Computed values

Calculations on LaAuAl5 (space group #123) with PET-OMAD-S (machine-learned potential) yield an average volume per atom of 20 Å^3/atom.
With PBEsol, we obtain for GeSe2O6 (space group #14) (biaxially strained by +0.5% in the (100) plane) an average volume per atom of 14 Å^3/atom.
When ScS (Fm-3m) is measured, the volume is 17.23 Å³/atom (diffraction). With HSE06, we obtain for NaCl-type scandium monosulphide an average volume per atom of 17 Å^3/atom.
With GFN1-xTB (tight binding), we obtain for Al4NP3 (space group #38) (pressure: 4 GPa) an average volume per atom of 18 Å^3/atom.
Calculations on Ti2CSi (space group #194) (biaxially strained by +0.5% in the (0001) plane) with mBEEF yield an average volume per atom of 13 Å^3/atom.
With PBEsol, we obtain for BiAlF6 (space group #148) (pressure: 12 GPa) an average volume per atom of 11 Å^3/atom.
With SCAN+rVV10, we obtain for pyrochlore La2Hf2O7 (space group Fd-3m) an average volume per atom of 14 Å^3/atom.
Calculations on NiCu3Ag2 (space group P-3m1) with r²SCAN yield an average volume per atom of 13 Å^3/atom.
With AM05, we obtain for Sc4MgAg (space group #123) an average volume per atom of 22 Å^3/atom.
Calculations on Ba2InPO6 (space group Fm-3m) (+0.75% biaxial strain in the (001) plane) with PBEsol yield an average volume per atom of 12 Å^3/atom.
Measurements on BaTe (Fm-3m) find a volume of 42.62 Å³/atom (diffraction). With LDA, we obtain for NaCl-type barium monotelluride an average volume per atom of 41 Å^3/atom.
Calculations on BeZnCd2S4 (space group P-42m) with r²SCAN yield an average volume per atom of 21 Å^3/atom.